Benchmark for orthorhombic CuS (Cmcm)

Superconducting temperature
- calculated, isotropic Eliashberg theory in PBEsol: 0 K
- calculated, anisotropic Eliashberg theory in PBEsol: 0 K
- calculated, isotropic Eliashberg theory in r2SCAN: 0 K
- calculated, anisotropic Eliashberg theory in r2SCAN: 0 K
- calculated, r2SCAN: 0 K
- experiment: 1.6 K

Volume
- calculated, r2SCAN: 16.75 Å³/atom
- calculated, PBE: 17.18 Å³/atom
- calculated, r2SCAN+rVV10: 16.49 Å³/atom
- calculated, PET-OMat-S (machine-learned potential): 16.96 Å³/atom
- calculated, PET-OMAD-S (machine-learned potential): 16.16 Å³/atom
- calculated, rev-vdW-DF2: 16.89 Å³/atom
- experiment: 16.71 Å³/atom (8 K, diffraction)